First-principles data

We ran DFT (r2SCAN) on W [Im-3m] and found that its volume per atom is 15.7 Å3/atom. In the lab, it shows a volume of 15.85 Å³/atom (298 K, diffraction).
When Mg2ZnO3 [P-3m1] (uniaxial strain ∥ [0001]: -1%) is calculated with DFT-PBEsol, the volume per atom is 9.4 Å3/atom.
When Cd3SSeTe [P3m1] is calculated with TPSS, the volume per atom is 30.5 Å3/atom.
We ran PET-OMAD-S (machine-learned potential) on TlBiSe2 [R-3m] and found that its volume per atom is 28.6 Å3/atom.
We ran DFT (LDA) on Ru (under biaxial strain of -2.4% in the (11-20) plane) and found that its volume per atom is 12.7 Å3/atom. Experiment gives unstrained Ru (P63/mmc) a volume of 13.55 Å³/atom (diffraction).
When KNbO3 [Amm2] (-2.25% biaxial strain in the (100) plane) is calculated with PET-OMat-S (machine-learned potential), the volume per atom is 13.3 Å3/atom. Experiment gives unstrained KNbO3 (Amm2) a volume of 12.94 Å³/atom (diffraction).
We ran DFT (r2SCAN) on CdTiCo6C2 [P4/mmm] and found that its volume per atom is 10.5 Å3/atom.
We ran rigid-ion Morse (force field) on ordered Sn0.25Si0.75O2 [C2/m] (under biaxial strain of -0.5% in the (100) plane) and found that its volume per atom is 9.1 Å3/atom.
When Sn2Ge3Si7 [Cm] (uniaxial strain ∥ [001]: +1.5%) is calculated with GFN1-xTB (tight binding), the volume per atom is 24.1 Å3/atom.
We ran PET-OMat-S (machine-learned potential) on M'-type YTaO4 and found that its volume per atom is 12.6 Å3/atom. When it is measured, the volume is 12.25 Å³/atom (diffraction).
When Cs4SnS4 [P-43m] (under biaxial strain of +1.2% in the (001) plane) is calculated with PET-OMat-S (machine-learned potential), the volume per atom is 40.9 Å3/atom.
We ran DFT-PBE on Sr3CuFe2O6 [P4/mmm] (uniaxial strain ∥ [100]: +1.5%) and found that its volume per atom is 13.9 Å3/atom.
When In2O3 [C2/m] is calculated with DFT-PBEsol, the volume per atom is 12.3 Å3/atom. Measurements on In2O3 (R-3c) find a volume of 12.61 Å³/atom (diffraction).
We ran PET-MAD-S 1.6 (machine-learned potential) on ScAgC2 [P4/nmm] (at 4 GPa) and found that its volume per atom is 12.5 Å3/atom.
When ZrTi2N3 [P-3m1] (uniaxial strain ∥ [0001]: -1.5%) is calculated with rev-vdW-DF2, the volume per atom is 10.3 Å3/atom.
When CdHgZnTe3 [P3m1] (-0.8% uniaxial strain along [11-20]) is calculated with DFT-PBE, the volume per atom is 34.1 Å3/atom.
When SiC [P3m1] is calculated with GFN1-xTB (tight binding) (remark: doubtful: it relaxed to a cell whose proportions differ from the given one's by over 8%), the volume per atom is 12.0 Å3/atom. When SiC (24-layer polytype, R3m) is measured, the volume is 10.37 Å³/atom (diffraction).
We ran DFT-PBE on L12 Pt3Sn and found that its volume per atom is 16.7 Å3/atom. Experiment gives it a volume of 16.00 Å³/atom (diffraction).
We ran DFT-PBEsol on MgN2 [I4/mmm] and found that its volume per atom is 9.7 Å3/atom.
When Pt5Al3 [Pbam] (-2.4% biaxial strain in the (001) plane) is calculated with PET-OMat-S (machine-learned potential), the volume per atom is 14.6 Å3/atom.
When GeSi5 [C2/m] (uniaxial strain ∥ [001]: -1.5%) is calculated with DFT-PBEsol, the volume per atom is 20.3 Å3/atom.
When Li16Ta2N8O [R-3] is calculated with DFT-PBE, the volume per atom is 9.7 Å3/atom.
When Ba2TiSnO6 [Pmm2] (uniaxial strain ∥ [001]: +1.5%) is calculated with PET-OMat-S (machine-learned potential), the volume per atom is 14.2 Å3/atom.
When Al6AsP2Sb3 [Cm] (uniaxial strain ∥ [001]: +0.8%) is calculated with DFT-PBE, the volume per atom is 25.8 Å3/atom.
We ran DFT (LDA) on AuAg2 [P-3m1] and found that its volume per atom is 16.2 Å3/atom.
We ran DFT (r2SCAN) on double perovskite LiSr2ReO6 [Fm-3m] and found that its volume per atom is 12.1 Å3/atom.
When PbCdSe2 [P3m1] (at 2 GPa) is calculated with CHGNet 0.3.0 (machine-learned potential), the volume per atom is 31.3 Å3/atom.
When Ce2TiO6 [P-3m1] is calculated with MACE-MPA-0+D3(BJ) (machine-learned potential), the volume per atom is 12.0 Å3/atom.
When NaMgAs [P4/nmm] (under biaxial strain of -1.2% in the (001) plane) is calculated with SevenNet-0+D3(BJ) (machine-learned potential), the volume per atom is 21.5 Å3/atom. As measured, unstrained NaMgAs (P4/nmm) has a volume of 23.26 Å³/atom (diffraction).
When ordered ZnTe0.75Se0.25 [P-43m] is calculated with PET-OMAD-S (machine-learned potential), the volume per atom is 26.6 Å3/atom.
When elpasolite Cs2NaInCl6 is calculated with vdW-DF2, the volume per atom is 31.5 Å3/atom.
When KI3 [I4/mmm] is calculated with DFT-PBEsol, the volume per atom is 40.5 Å3/atom.